First-principles data

Mg5SSeTe3 (space group R3m, rhombohedral), -1.6% [0001] uniaxial strain / evGW0@r2SCAN / computed smallest direct gap: 3.327 eV
magnesium zinc sulfide MgZn4S5 (space group I-4, tetragonal), lattice fixed to that of MgZn4Se5 / r2SCAN meta-GGA / computed smallest direct gap: 2.285 eV
HgMgC4N4S4 (space group I-4, tetragonal) / r2SCAN0 / computed smallest direct gap: 5.008 eV
CuAu-ordered copper indium disulfide (space group P-4m2, tetragonal), biaxial ε_∥ = +1%, (001) plane / HSE06 hybrid DFT / computed smallest direct gap: 1.130 eV / energy relative to the unstrained cell: 1.074 meV/atom / mean in-plane stress, positive in tension: 0.794 GPa [measured: unstrained CuInS2 (chalcopyrite, I-42d): band gap = 1.55 eV]
barium lutetium oxide Ba3Lu2O6 (space group I4/mmm, tetragonal) / RS-DDH+SOC / computed smallest direct gap: 4.629 eV
antifluorite dimagnesium silicide, biaxial ε_∥ = +1%, (111) plane / sX-LDA / computed smallest direct gap: 1.843 eV [measured: unstrained Mg2Si (Fm-3m): smallest direct gap = 2.17 eV (roughly, at 77 K, by reflectivity)]
K3Rb3TeS2Se3 (space group R3, rhombohedral), +0.75% [1-100] uniaxial strain / HSE06 hybrid DFT / computed smallest direct gap: 2.086 eV / energy relative to the unstrained cell: 0.138 meV/atom / uniaxial stress, positive in tension: 0.158 GPa
aluminum selenide Al2Se5 (space group C2/m, monoclinic), -3% [010] uniaxial strain / HSE06+D3(BJ) (remark: doubtful: the k-points may have missed a band edge, or a crossing of bands) / computed smallest direct gap: 2.307 eV
silver cadmium indium sulfide AgCd2InS4 (space group I-42m, tetragonal), biaxial ε_∥ = -3%, (001) plane / HSE06 hybrid DFT / computed smallest direct gap: 1.777 eV / energy relative to the unstrained cell: 7.301 meV/atom / mean in-plane stress, positive in tension: -1.579 GPa
BiSc3SeTe5 (space group Cm, monoclinic), biaxial ε_∥ = +2%, (100) plane / DFT-LDA / computed smallest direct gap: 0.632 eV
YSH (space group P6_3/mmc, hexagonal), biaxial ε_∥ = +1%, (11-20) plane / HSE06 hybrid DFT / computed smallest direct gap: 2.911 eV / energy relative to the unstrained cell: 1.969 meV/atom / mean in-plane stress, positive in tension: 2.060 GPa
SrO3 (space group Aea2), at 5 GPa / r2SCAN meta-GGA / computed smallest direct gap: 2.962 eV
PdSe2Br6 (space group P-1, triclinic) / optB88-vdW / computed smallest direct gap: 1.251 eV
CaH2S2 (space group P-3m1, trigonal) / mBEEF / computed smallest direct gap: 4.614 eV
lanthanum orthotantalate (space group I4_1/amd, tetragonal), lattice fixed to that of LaVO4 / HSE06 hybrid DFT / computed smallest direct gap: 6.608 eV
magnesium zinc oxide MgZn3O4 (space group P-43m, cubic) / HSE06 hybrid DFT / computed smallest direct gap: 2.910 eV [measured: MgZn3O4 (alloy, P63mc): band gap = 3.83 eV (film, optical absorption)]
Ge2ZrTiO8 (space group Cmm2), on the lattice of Hf2ZrTiO8 / MS-PBEl / computed smallest direct gap: 1.758 eV
CuAu-ordered AlGaN2 (space group P-4m2, tetragonal), under +2.25% shear between [100] and [001] / HSE06 hybrid DFT / computed smallest direct gap: 4.182 eV / energy relative to the unstrained cell: 3.040 meV/atom / shear stress: 3.987 GPa
potassium strontium iodide KSrI3 (space group Cmcm, orthorhombic), under an applied pressure of 4 GPa / r2SCAN meta-GGA / computed smallest direct gap: 4.217 eV
lanthanum tantalum oxide La3TaO7 (space group C222_1, orthorhombic) / HSE06 hybrid DFT / computed smallest direct gap: 5.439 eV [measured: La3TaO7 (orthorhombic weberite, Cmcm): band gap = 4.6 eV]
zinc-blende SiGe (space group F-43m), +2% biaxial strain in the (110) plane / HSE06 hybrid DFT / computed smallest direct gap: 1.997 eV
M'-yttrium orthotantalate (space group P2/c, monoclinic), biaxial ε_∥ = -1%, (010) plane / DD-PBE0 / computed smallest direct gap: 6.695 eV [measured: unstrained YTaO4 (C2/c): band gap = 5.0 eV (transmittance)]
scandium gallium nitride ScGaN2 (space group Cm, monoclinic), -2% [010] uniaxial strain / rVV10 / computed smallest direct gap: 2.003 eV
MgIn2HfO6 (space group R3), -1.5% uniaxial strain along [11-20] / HSE06 hybrid DFT / computed smallest direct gap: 4.268 eV / energy relative to the unstrained cell: 1.758 meV/atom / uniaxial stress, positive in tension: -3.075 GPa
AlGa3Se4F4 (space group P3m1) / DD-RSH-CAM / computed smallest direct gap: 4.448 eV
Cs2SeI4 (space group I4/mmm, tetragonal), biaxial ε_∥ = -3%, (001) plane / TM / computed smallest direct gap: 1.709 eV
magnesium yttrium telluride MgY2Te4 (space group R-3m, rhombohedral), lattice fixed to that of MgBi2Te4 / DD-RSH-CAM / computed smallest direct gap: 2.818 eV
barium lead nitride BaPb2N2 (space group P-3m1, trigonal), lattice fixed to that of BaCd2N2 / SCAN / computed smallest direct gap: 0.427 eV
B4N2PAs (space group R3m, rhombohedral), -1.5% [0001] uniaxial strain / GFN1-xTB (tight binding) / computed smallest direct gap: 0.413 eV
calcium zinc selenide CaZnSe2 (space group R-3m, rhombohedral) / HSE06 hybrid DFT / computed smallest direct gap: 2.634 eV / hole mass (harmonic mean over directions): 0.384 m_e / shear modulus (Hill average): 16.73 GPa / Young's modulus (Hill average): 46.09 GPa / elastic constant C11: 93.39 GPa / elastic constant C12: 55.18 GPa
potassium cadmium arsenide KCdAs (space group P4/nmm, tetragonal) / evGW0@r2SCAN / computed smallest direct gap: 0.906 eV
BaTl2S2Se2 (space group Cccm) / LAK / computed smallest direct gap: 1.801 eV